Simulation summary

When monoclinic ordered Ge₀.₅Si₀.₅O₂ (#3) (under uniaxial strain of -1.5% in the [001] direction) is calculated with r²SCAN, the static dielectric constant is 5.2.
When trigonal ordered Al₀.₅Ga₀.₅P (#156) is calculated with RPBE, the static dielectric constant is 11.5.
When orthorhombic sodium silver sulfide Na₃AgS₂ (#72) is calculated with PBEsol, the static dielectric constant is 7.0.
We ran PBEsol on orthorhombic tantalum selenide Ta₂Se₅ (#59) (remark: doubtful) and found that its static dielectric constant is 17.4.
When monoclinic ordered Sc₀.₂₅In₀.₂₅Al₀.₂₅Ga₀.₂₅N (#10) is calculated with PBEsol (remark: doubtful), the static dielectric constant is 44.7.
When wurtzite indium(III) phosphide (under uniaxial strain of +2% in the [0001] direction) is calculated with r²SCAN (remark: doubtful), the static dielectric constant is 12.5. Experiment gives unstrained InP (cubic, F-43m) a static permittivity of 12.4.
We ran PBEsol on Al3GaN4 (Pm-3m) and found that its static dielectric constant is 23.2.
We ran PBEsol on tetragonal ordered In₀.₅Al₀.₅P (#115) (under uniaxial strain of +1.6% in the [001] direction) and found that its static dielectric constant is 12.2.
We ran PBEsol on monoclinic calcium vanadium nitride Ca₂VN₃ (#15) and found that its static dielectric constant is 17.3.
When cubic Al3 As4 B1 (#215) is calculated with PBE (remark: doubtful), the static dielectric constant is 12.6.
When orthorhombic ordered AlP₀.₈As₀.₂ (#44) (under uniaxial strain of -2% in the [100] direction) is calculated with PBEsol (remark: doubtful), the static dielectric constant is 10.7.
We ran PBE+D3 on cubic aluminium nitride (AlN) (#225) and found that its static dielectric constant is 18.8. In experiments on AlN (phase not stated), the static permittivity is 8.5 (ceramic, liquid-phase sintered).
When columbite titania (+1.6% strain along [001], no Poisson relaxation) is calculated with PBEsol, the static dielectric constant is 84.0. In the lab, unstrained TiO2 (phase not stated) shows a static permittivity of 90 (ceramic, at 1 MHz).
When body-centered tetragonal zinc(II) oxide (+3% isotropic strain within the (001) plane) is calculated with revPBE+D3(BJ) (remark: doubtful), the static dielectric constant is 9.9. When unstrained ZnO (P63mc) is measured, the static permittivity is 9.26.
When orthorhombic MgSiN2 (Pna21) is calculated with PBEsol, the static dielectric constant is 8.7. Measurements on MgSiN2 (Pna21) find a static permittivity of 10 (powder).
We ran PBE+D3(BJ) on 1T-HfS2 (P-3m1) and found that its static dielectric constant is 30.1. Experiment gives it a static permittivity of 23.1 (CdI2 type, in the basal plane, 298 K, infrared reflectance).
When CsCl-type caesium iodide (#221) (-2.4% isotropic strain within the (110) plane) is calculated with PBE, the static dielectric constant is 8.4. Measurements on unstrained CsI (Pm-3m) find a static permittivity of 6.31 (298 K, at 1.6 kHz).
When rhombohedral Bi1 S1 Sb1 Te2 (#160) (-1% isotropic strain within the (0001) plane) is calculated with PBE+D3(BJ) (remark: doubtful), the static dielectric constant is 121.7.
When rhombohedral indium gallium zinc oxide (InGaZnO₄) (#160) (+1.2% isotropic strain within the (0001) plane) is calculated with PBEsol (remark: doubtful), the static dielectric constant is 11.6.
We ran PBEsol on t-zirconium oxide (under uniaxial strain of +1% in the [110] direction) and found that its static dielectric constant is 55.9. When unstrained ZrO2 (tetragonal, P42/nmc) is measured, the static permittivity is 26 (ceramic, 298 K, at 100 kHz).
We ran PBEsol on rhombohedral gallium(III) phosphide (GaP) (#166) (+1.5% (0001) biaxial strain, out-of-plane dimension fixed) (remark: doubtful) and found that its static dielectric constant is 14.2. In the lab, unstrained GaP (zincblende, F-43m) shows a static permittivity of 11.1 (298 K).
When orthorhombic Ge2 N3 Na1 (#36) is calculated with PBE, the static dielectric constant is 10.0.
We ran PBE on cubic hafnium orthosilicate (HfSiO₄) (#216) and found that its static dielectric constant is 3.9. In experiments on HfSiO4 (amorphous), the static permittivity is 15.
We ran PBEsol on cubic calcium difluoride (+3% strain along [001], no Poisson relaxation) and found that its static dielectric constant is 8.6. Experiment gives unstrained CaF2 (Fm-3m) a static permittivity of 6.8 (at 100 kHz).